Calculated properties

rock-salt SrO (Fm-3m) by HSE06@PBE => theoretical lowest direct bandgap 5.113 eV; vs observed: smallest direct gap 5.79 eV (NaCl structure, 2 K, at X)
Tl2Y2S3O (Pm), +2% biaxial strain in the (001) plane by DFT-PBEsol => theoretical lowest direct bandgap 1.832 eV
ScInN₂ (P3m1, no. 156), fixed ScGaN₂ cell by GW (G0W0@PBE) => theoretical lowest direct bandgap 2.811 eV
Ga₂Al₄SbAs₅ (P3m1, no. 156) by DFT-r2SCAN => theoretical lowest direct bandgap 0.316 eV
molybdenum sulfide selenide (MoSeS), two-dimensional crystal by HSEsol => theoretical lowest direct bandgap 2.244 eV
CsAu₃S₂ (P3̄m1, no. 164) by HSE06@PBE => theoretical lowest direct bandgap 2.644 eV
wurtzite CdS (P63mc) by PBE0@PBE => theoretical lowest direct bandgap 2.826 eV; vs observed: band gap 2.58 eV (at 1.3 K)
LiAsO3 (R-3c), +1% biaxial strain in the (0001) plane by GLLB-SC => theoretical lowest direct bandgap 4.981 eV
GeSiO₄ (I4̄, no. 82) by DFT-PBE => theoretical lowest direct bandgap 4.590 eV
cesium peroxide (CsO) (Immm, no. 71), biaxially strained by -1% in the (100) plane by AM05 => theoretical lowest direct bandgap 1.940 eV
Mo₂Se₃Te (Imm2, no. 44) by HSE03 => theoretical lowest direct bandgap 1.091 eV; vs observed: Mo2Se3Te (alloy, P63/mmc): optical gap 1.42 eV (1 layer, photoluminescence peak)
KLaZr₂O₆ (I4̄2m, no. 121), biaxially strained by -3.6% in the (001) plane by HSE06@PBE (remark: doubtful: the pseudopotential, basis or grid may have caused an error) => theoretical lowest direct bandgap 6.016 eV
AlInGa₂O₆ (P3̄m1, no. 164), under biaxial strain of +1% in the (0001) plane, other dimensions fixed by DFT-HSE06 => theoretical lowest direct bandgap 3.776 eV
Sr₂OI₂ (Cmmm, no. 65), fixed Ba₂OI₂ cell by DFT-HSE06 => theoretical lowest direct bandgap 3.245 eV
Ge₂CO₆ (C222, no. 21) by DFT-r2SCAN => theoretical lowest direct bandgap 3.804 eV
vacancy-ordered double perovskite potassium hexabromostannate (Fm3̄m, no. 225), fixed K₂SeBr₆ cell by DFT-r2SCAN => theoretical lowest direct bandgap 1.518 eV
In2Ga2SSe3 (P3m1), +1% biaxial strain in the (0001) plane by HSE06@PBE => theoretical lowest direct bandgap 1.097 eV
lutetium tantalate (LuTaO₄) (P4̄m2, no. 115) by SCAN => theoretical lowest direct bandgap 3.067 eV
Zr₃GeO₈ (I4̄2m, no. 121), uniaxial [110] strain of +2%, laterally clamped by DFT-PBE => theoretical lowest direct bandgap 4.049 eV
MgAl₂S₂Se₂ (C2, no. 5) by PBE0@PBE => theoretical lowest direct bandgap 4.634 eV
dolomite CaMgC2O6 (R-3) by DFT-PBE => theoretical lowest direct bandgap 5.492 eV
Zr2SnPtS8 (C2/m), +2.4% biaxial strain in the (100) plane by HSE06@PBE => theoretical lowest direct bandgap 1.277 eV
PbZnO₂ (P4mm, no. 99), ε_[110] = +1.2%, uniaxial by rev-vdW-DF2 => theoretical lowest direct bandgap 1.832 eV
Mg3Cd3SeTe5 (P3m1), +3.6% biaxial strain in the (10-10) plane, other dimensions held by DFT-r2SCAN => theoretical lowest direct bandgap 0.966 eV